Simulation summary

When intermetallic NbV2Al (I4/mmm) is calculated with DFT (PBEsol), the volume per atom is 14.8 Å³/atom.

We ran DFT (LDA) on intermetallic LaAg3Al2 (P6/mmm) and found that its volume per atom is 19.1 Å³/atom. When it is measured, the volume is 20.21 Å³/atom (diffraction).

We ran r²SCAN+rVV10 on BSe (Fm-3m) and found that its volume per atom is 12.9 Å³/atom.

When intermetallic VNi (P21/m) ([010] axis strained uniaxially by +0.8%) is calculated with DFT (LDA), the volume per atom is 11.2 Å³/atom.

When intermetallic LaYMgAl (Imm2) is calculated with DFT (r2SCAN), the volume per atom is 27.1 Å³/atom.

We ran DFT (LDA) on HfSSe (P-3m1) and found that its volume per atom is 22.0 Å³/atom.

We ran SevenNet-l3i5 (machine-learned potential) on Ga4N3As (P3m1) (+3% biaxial strain in the (10-10) plane) and found that its volume per atom is 14.1 Å³/atom.

When Mg2ZrS2O2 (Cm) is calculated with optPBE-vdW, the volume per atom is 18.0 Å³/atom.

We ran hybrid DFT (HSE06) on CsZnAs (cesium zinc arsenide) (P-6m2) and found that its volume per atom is 31.1 Å³/atom.

We ran r²SCAN+SOC on intermetallic HfPdCuGa2 (I-4m2) and found that its volume per atom is 15.9 Å³/atom.

We ran PET-MAD-S 1.6 (machine-learned potential) on post-perovskite MgGeO3 (Cmcm) and found that its volume per atom is 9.1 Å³/atom. In the lab, MgGeO3 (C2/c) shows a volume of 10.88 Å³/atom (293 K, diffraction).

We ran r²SCAN+SOC on HgBeC4N4S4 (I-4) and found that its volume per atom is 19.3 Å³/atom.

When Cu2In (C2/c) (+1.2% biaxial strain in the (010) plane) is calculated with r²SCAN+SOC, the volume per atom is 14.9 Å³/atom.

We ran hybrid DFT (HSE06) on BaGaSi (P-6m2) and found that its volume per atom is 26.7 Å³/atom.

We ran PET-MAD-S 1.6 (machine-learned potential) on Ra2Be4As3P (Amm2) and found that its volume per atom is 20.5 Å³/atom.

We ran revTPSS on Ti2SnO6 (titanium tin oxide) (P-31m) and found that its volume per atom is 11.0 Å³/atom.

When AlBP2 (P-4m2) ([110] axis strained uniaxially by -0.5%) is calculated with PBEsol+D3(BJ), the volume per atom is 15.4 Å³/atom.

When body-centered tetragonal In ([110] axis strained uniaxially by +0.8%) is calculated with vdW-DF2, the volume per atom is 34.4 Å³/atom. In experiments on unstrained In (I4/mmm), the volume is 25.49 Å³/atom (diffraction).

We ran HSE12s on ZrNbV4 (F-43m) and found that its volume per atom is 15.4 Å³/atom.

We ran GFN1-xTB (tight binding) on InAl3P2SbAs (Amm2) and found that its volume per atom is 23.0 Å³/atom.

When LaMnSi3 (Fmm2) is calculated with DFT (r2SCAN), the volume per atom is 17.5 Å³/atom.

When NbRh2Cu (P4/mmm) is calculated with PET-OMat-S (machine-learned potential), the volume per atom is 14.4 Å³/atom.

We ran PET-MAD-S 1.6 (machine-learned potential) on SrCaBi2O6 (strontium calcium bismuth oxide) (R3) ((10-10) plane strained biaxially by -0.75%) and found that its volume per atom is 15.1 Å³/atom.

When ScGa2AlO6 (scandium gallium aluminum oxide) (R-3) is calculated with DFT (r2SCAN), the volume per atom is 10.2 Å³/atom.

We ran HSE03 on Hf4Sn2Bi5Sb (hafnium tin bismuth antimonide) (Fmm2) and found that its volume per atom is 25.4 Å³/atom.

When Ti2Ag (I4/mmm) (-1% uniaxial strain along [001]) is calculated with DFT (PBEsol), the volume per atom is 16.6 Å³/atom.

We ran hybrid DFT (HSE06) on TaTiV2N4 (Pmm2) and found that its volume per atom is 9.3 Å³/atom.

We ran hybrid DFT (HSE06) on LiYSn2 (I4/mmm) and found that its volume per atom is 23.9 Å³/atom.

When intermetallic Ta2Nb2Pt (Cm) ([010] axis strained uniaxially by +1.2%) is calculated with SevenNet-l3i5 (machine-learned potential), the volume per atom is 18.1 Å³/atom.

We ran OFR2 on intermetallic Y2AgAl7 (P-4m2) and found that its volume per atom is 19.3 Å³/atom.

We ran DFT (LDA) on Ca4ZnSe5 (calcium zinc selenide) (R-3m) and found that its volume per atom is 23.2 Å³/atom.

We ran vdW-DF2 on B20 CoSi (P213) ([111] axis strained uniaxially by -1.5%) and found that its volume per atom is 11.5 Å³/atom.